Simulation summary

Within r2SCAN+SOC, tetragonal Sr<sub>2</sub>PtAuAl<sub>12</sub> in I4/mmm is found to have a formation energy from the elements of -0.46 eV per atom. Within r2SCAN+SOC, cubic Cu<sub>7</sub>Al in Fm-3m is found to have a calculated band gap of 0.00 eV. trigonal CaTiSeO<sub>6</sub> in P312 was studied in DFT (PBEsol), where its mean atomic volume equals 12.0 Å^3/atom. Within rVV10, monoclinic C<sub>10</sub>H<sub>10</sub>Cl<sub>4</sub>N<sub>2</sub>Pt in C2/m (at 3 GPa) is found to have a mean atomic volume of 10.4 Å^3/atom. Experiment gives C10H10Cl4N2Pt (C2/m) at ambient pressure a volume of 11.74 Å³/atom (173 K, diffraction). Within HSE06 hybrid DFT, tetragonal Au<sub>5</sub>Zn<sub>4</sub>Ge in P4/mmm (at 16 GPa) is found to have a near-Fermi-level density of states (DOS, window half-width ≈ 0.2 eV) of 0.184 states/eV per atom. GaVO4 in Pnc2 was studied in HSE12s, where its calculated E<sub>g</sub>^dir equals 3.716 eV. Within PET-OMat-S (machine-learned potential), orthorhombic VSiCSn in Pmm2 (remark: without LO-TO splitting) is found to have a highest Γ-point phonon frequency of 692 cm^-1. Within r2SCAN+D3(BJ), monoclinic C<sub>14</sub>H<sub>8</sub>N<sub>2</sub> in P2<sub>1</sub> is found to have a lattice parameter b of 11.29 angstrom, an average nearest-neighbor distance of 1.147 angstrom, a conventional-cell β of 93.61 degrees, a minimum first-shell distance around H of 1.078 angstrom and a maximum first-shell bond length around hydrogen of 1.082 angstrom. Experiment gives C14H8N2 (P21) a = 3.78, b = 11.368, c = 12.089 Å (single crystal, 173 K, single-crystal diffraction, on the paper's own axes).